First-principles data

La3InO3 (space group C2/m), neutral O vacancy (site 3 of 3), 28-atom cell, from the pure elements; r²SCAN; defect formation enthalpy ΔHf: 6.5 eV
Pb4SSe3 (space group Pmm2), neutral Cu interstitial, 32-atom cell, from the pure elements; optB88-vdW (remark: doubtful: it includes the strain energy of another functional's geometry); defect formation enthalpy ΔHf: 1.7 eV
Ti2TaRu4Al (space group R3m), neutral Ti-on-Al antisite, 32-atom cell, from the pure elements; HSE06 (remark: doubtful: it includes the strain energy of another functional's geometry); defect formation enthalpy ΔHf: 0.9 eV
Sc3ZrPd12 (space group P4/mmm); BEEF-vdW; electronic density of states near the Fermi level (within about 0.4 eV): 0.543 states/eV per atom
zirconium nickel silicide ZrNiSi (space group #44); vdW-DF-C09; electronic density of states near the Fermi level (within about 0.4 eV): 0.584 states/eV per atom
monoclinic wolframite-type WCuO₄(001) slab (space group #13), thickness t = 10.0 Å; HSE06 (remark: not the ground state); E_vac − E_VBM: 8.7 eV
manganese chromium cobalt germanide MnCrCo₂Ge₂ (space group #12); GGA-PBEsol; atomic volume: 12 Å3/atom
CrRhPt₁₄ intermetallic (space group #123), point defect Ni_{Pt} (site 5 of 5), 1 out of 28; GGA-PBEsol (remark: doubtful); electronic density of states near the Fermi level (within about 0.4 eV): 1.370 states/eV per atom; spin polarization near EF: 16.80 %; total spin magnetic moment of the cell: 2.26 μ_B; maximum site-projected spin moment: 2.443 μ_B
Ca4PdIn (space group C2/c), (001) surface, 5.6 Å film; rev-vdW-DF2; electronic density of states near the Fermi level (within about 0.2 eV): 0.721 states/eV per atom
TaNb4Mo5 (space group P4/mmm), (110) surface, 4.5 Å film; r²SCAN; electronic density of states near the Fermi level (within about 0.2 eV): 1.320 states/eV per atom
KCsCl₂F₂ (space group #107), point defect Ba_{Cs}, 1 out of 5; MACE-MPA-0+D3(BJ) (machine-learned potential); substitution energy: -4.3 eV
Li2BeSiTe4 (space group I-4), Mg substituting for Be, 1 in 4; DSH; calculated largest energy gap near the Fermi level: 2.527 eV; calculated HOMO-LUMO gap: 2.527 eV
lanthanum gallium aluminum silicide La₂GaAl₄Si (space group #38); HSE12s; atomic volume: 21 Å3/atom
Cs₃PoSe (space group #174), point defect Sb_{Po} (site 2 of 2), 1 out of 6; GGA-PBEsol; substitution energy: 2.2 eV
Y3PtGa3Sn2 (space group P-62m), (10-10) surface, 18.8 Å film; r²SCAN; surface energy σ: 0.7 J/m²
lanthanum bismuth nitride La₇Bi₃N₂ (space group #139), point defect P_{Bi} (9-fold site), 1 out of 6; PET-OMat-S (machine-learned potential); substitution energy: -0.1 eV
silver molybdenum bromide Ag₂MoBr₆ (space group #148); LDA (remark: doubtful: it includes the strain energy of another functional's geometry); formation energy per atom: -0.6 eV atom⁻¹
B₁₂SbP (space group #160); WC; harmonic average of the effective mass of holes over crystal directions: 0.653 m₀
BaSrCdPBi (space group #36); GGA-PBEsol; softest optical mode frequency at q = 0 (negative if unstable): 33.40 cm-1
antifluorite Li₂O, point defect Be_{Li}, 1 out of 32; HSE06 (remark: doubtful); calculated largest energy gap near the Fermi level: 6.511 eV; total spin magnetic moment of the cell: 0.000 μ_B; maximum site-projected spin moment: 0.000 μ_B; vs experiment: undoped Li2O (Fm-3m): band gap 8.0 eV
rubidium potassium gold phosphide RbKAuP (space group #38), neutral point defect K_{Au}, supercell of 32 atoms; evGW@r²SCAN; calculated largest energy gap near the Fermi level: 1.520 eV; calculated HOMO-LUMO gap: 1.520 eV
W₂Ti₂CN(100) slab (space group #119), thickness t = 6.3 Å; r²SCAN; average nearest-neighbor distance ⟨dNN⟩: 2.053 angstrom; height difference between the highest and lowest nuclei in the film: 4.663 angstrom; smallest interatomic separation: 1.939 angstrom
silver tin bismuth telluride Ag₂SnBiTe₄ (space group #10), point defect Si_{Bi}, 1 out of 4; HISS (remark: doubtful); electronic density of states near the Fermi level (within about 0.4 eV): 0.220 states/eV per atom
sodium lead manganese bromide Na₂PbMnBr₆ (space group #146), neutral point defect Va_{Na} (site 1 of 2), 30-atom cell, μi = μi(pure element); HSE06 (remark: doubtful: it includes the strain energy of another functional's geometry); defect formation enthalpy ΔHf: 4.2 eV
GaInSc₄Y₂C₂ (space group #139); HSE06 (remark: doubtful: differences from other cells or methods may come from unequal k-meshes, smearings or other settings); compression modulus: 98 GPa
In4Al2P3As3 (space group P3m1), Fe substituting for Al (site 1 of 2), 1 in 8; MACE-MPA-0 (machine-learned potential); substitution energy: 2.0 eV
InNb₄C₂P (space group #187); TM (remark: doubtful: it includes the strain energy of another functional's geometry); formation energy per atom: -0.7 eV atom⁻¹
AgCuSn (space group I4/mmm), (100) surface, 4.1 Å film; r²SCAN (remark: doubtful: the cells may differ in a second way, such as a distortion that only some of them made, so their differences needn't come from the stated change); electronic density of states near the Fermi level (within about 0.2 eV): 0.482 states/eV per atom
Sc4In3N7 (space group Imm2), neutral H interstitial, 28-atom cell; mTASK (remark: doubtful); total spin magnetic moment of the cell: 0.157 μ_B; maximum site-projected spin moment: 0.021 μ_B
strontium calcium ruthenium oxide Sr₂CaRuO₆ (space group #225); LDA (remark: not the ground state); net spin moment: 0.0 μB per atom
yttrium cobalt telluride Y₃CoTe (space group #11); PET-OMat-S (machine-learned potential); softest optical mode frequency at q = 0 (negative if unstable): 64.97 cm-1
titanium silicide Ti₃Si (space group #223), neutral point defect Oᵢ, supercell size: 32 atoms, chemical potential limit: Si-rich; HSE06 (remark: doubtful: it includes the strain energy of another functional's geometry); defect formation enthalpy ΔHf: -4.1 eV